First-principles data

## wurtzite InP [P63mc]
LDA results
bulk modulus: 71 GPa
lab value: InP (F-43m): bulk modulus = 71 GPa (from measured elastic constants)

## L12 LaSn3 [Pm-3m]
r²SCAN results
bulk modulus: 60 GPa
lab value: bulk modulus = 51.5 GPa (295 K, from elastic constants of the neutron phonon dispersion)

## Mo-Ni compound Mo3Ni [Pm-3m], on the lattice of Fe3Ni
PET-OMat-S (machine-learned potential) results
bulk modulus: 731 GPa

## TiWNbCo9 [P4mm]
MACE-MPA-0 (machine-learned potential) results
bulk modulus: 222 GPa

## Ca3VO4 (calcium vanadium oxide) [Pm-3m]
PET-OMat-S (machine-learned potential) results
bulk modulus: 113 GPa

## RuAuGe2 (ruthenium gold germanide) [Pmn21]
PET-OMat-S (machine-learned potential) results
bulk modulus: 126 GPa

## SnSi2Ge3 [P3m1]
PET-MAD-S 1.6 (machine-learned potential) results
bulk modulus: 67 GPa

## PrRu3C2 (praseodymium ruthenium carbide) [P6/mmm]
PET-OMat-S (machine-learned potential) results
bulk modulus: 240 GPa

## wurtzite AlN [P63mc]
RPBE+D3 results
bulk modulus: 198 GPa
lab value: bulk modulus = 210 GPa (wurtzite, derived from measured elastic constants)

## NbW2MoS8 (niobium tungsten molybdenum sulfide) [Pmm2]
GFN1-xTB (tight binding) results
bulk modulus: 56 GPa

## body-centered cubic W
rSCAN results
bulk modulus: 321 GPa
lab value: bulk modulus = 300 GPa (single crystal, from elastic constants)

## ordered Cs0.5Rb0.5H [R-3m]
PBE results
bulk modulus: 10 GPa